Calculated properties

| Compound | Space group | System | Method | Result | experimental value |
|---|---|---|---|---|---|
| BaMgBiH | P3m1 | - | r2SCAN meta-GGA | formation energy from the elements -0.80 eV per atom | - |
| LaLuO3 | Pnma | - | DFT (PBEsol) | formation energy from the elements -3.54 eV per atom | - |
| SrGaSi | Pmmm | - | MACE-MPA-0 (machine-learned potential) | average volume per atom 24.0 Å³ per atom | - |
| TiHf | Pmma | - | HSE06 hybrid DFT | theoretical energy band gap 0.00 eV | - |
| CsAlF4 | P4/mmm | - | r2SCAN+D4 | average volume per atom 14.9 Å³ per atom | CsAlF4 (P-62m): volume = 16.12 Å³/atom (diffraction) |
| AgF2H | P63/mmc | shear strain of +3% between the [1-100] and [0001] directions | r2SCAN meta-GGA | mean nearest-neighbour distance 1.465 Å; shortest bond length from H to its first coordination sphere 1.135 Å; distance from H to its farthest first-shell neighbor 1.135 Å | - |
| C15 NbCr2 | - | - | DFT-LDA | average volume per atom 13.2 Å³ per atom | volume = 14.13 Å³/atom (diffraction) |
| MgScInAl | Pmmm | - | PET-OMat-S (machine-learned potential) | average volume per atom 20.5 Å³ per atom | - |